Q: What does PBE0@PBE give for a sheet of Janus SnSSe [P3m1] (2 layers) (remark: doubtful)?
A: The ionisation energy is 7.22 eV.

Q: What does PBE0@PBE give for ordered Cd0.5Zn0.5S(11-20) surface [P3m1, no. 156] (7.9 Å thick)?
A: The ionisation energy is 7.25 eV.

Task: estimate the PBE+D3(BJ) result for ordered In0.5Ga0.5N(100) surface [Pmn21, no. 31] (5.1 Å thick).
Answer: ionisation energy 5.33 eV

Q: What does HSE06@PBE give for a 2D form of WSSe [Cm, no. 8] (1L) (remark: doubtful)?
A: The ionisation energy is 5.96 eV.

Task: estimate the DFT (PBEsol) result for BiScLi2S4(010) surface [C2/m, no. 12] (9.4 Å thick).
Answer: ionisation energy 5.12 eV

Q: What does PBE+D3(BJ) give for ordered Ga0.5Al0.5As0.5Sb0.5(11-20) surface [P3m1, no. 156] (8.4 Å thick)?
A: The ionisation energy is 4.92 eV.

Q: What does HSEsol give for SnZnSb2(110) surface [I-42d, no. 122] (8.9 Å thick)?
A: The ionisation energy is 4.94 eV.

Q: What does DFT (PBEsol) give for a 2D form of TlI?
A: The ionisation energy is 5.41 eV.

Q: What does DFT (PBE) give for ordered In0.5Al0.5P0.5As0.5(11-20) surface [R3m, no. 160] (10.3 Å thick)?
A: The ionisation energy is 5.17 eV.

Task: estimate the r2SCAN meta-GGA result for Cd3SSe2(010) surface [Imm2, no. 44] (19.1 Å thick).
Answer: ionisation energy 6.06 eV

Q: What does DFT-LDA give for a 2D form of BiSnSbTe4 [R3m, no. 160] (2L) (remark: doubtful)?
A: The ionisation energy is 5.02 eV.

Task: estimate the DFT (PBE) result for GeSe2(100) surface [Fdd2, no. 43] (9.8 Å thick).
Answer: ionisation energy 5.45 eV

Q: What does PW91 give for Al3As2Sb(010) surface [Imm2, no. 44] (12.5 Å thick)?
A: The ionisation energy is 4.90 eV.

Q: What does DFT-LDA give for a sheet of Sb2Se2Te [R3m] (3 layers) (remark: doubtful)?
A: The ionisation energy is 5.45 eV.

Q: What does HSE06 hybrid DFT give for the (001) surface of rock-salt ScN [Fm-3m] (9.0 Å film)?
A: The ionisation energy is 4.08 eV.

As measured, TiO2 (phase not stated) has an ionisation energy of 7.3 eV.
Q: What does revPBE give for the (100) surface of TiO2-II [Pbcn] (6.9 Å film)?
A: The ionisation energy is 7.68 eV.

Experiment gives WS2 (R3m) an ionisation energy of 5.74 eV (film, 1 layer).
Q: What does SCAN give for a 2D form of WS2 [P63/mmc, no. 194] (2L)?
A: The ionisation energy is 5.52 eV.

Q: What does DFT (PBE) give for a 2D form of SnSb2Te4?
A: The ionisation energy is 4.97 eV.

Measurements on SnSe (orthorhombic (GeS-type, Pnma)) find an ionisation energy of 4.92 eV ((100) face, XPS secondary cut-off).
Q: What does DFT-LDA give for a 2D form of alpha-SnSe (4L)?
A: The ionisation energy is 4.59 eV.

Task: estimate the PBE0@PBE result for Al2GaP3(11-20) surface [P3m1, no. 156] (3.9 Å thick).
Answer: ionisation energy 6.71 eV

Q: What does HSE06@PBE give for vacancy-ordered double perovskite SnCs2Br6(111) surface (18.7 Å thick)?
A: The ionisation energy is 7.07 eV.

Q: What does DFT (PBEsol) give for a 2D form of PtSnS4?
A: The ionisation energy is 6.07 eV.

Task: estimate the DFT (PBE) result for ZnCdMgTe3(11-20) surface [P3m1, no. 156] (9.1 Å thick).
Answer: ionisation energy 5.48 eV

Q: What does r2SCAN meta-GGA give for Ga2InAs3(010) surface [Cmc21, no. 36] (10.6 Å thick)?
A: The ionisation energy is 5.12 eV.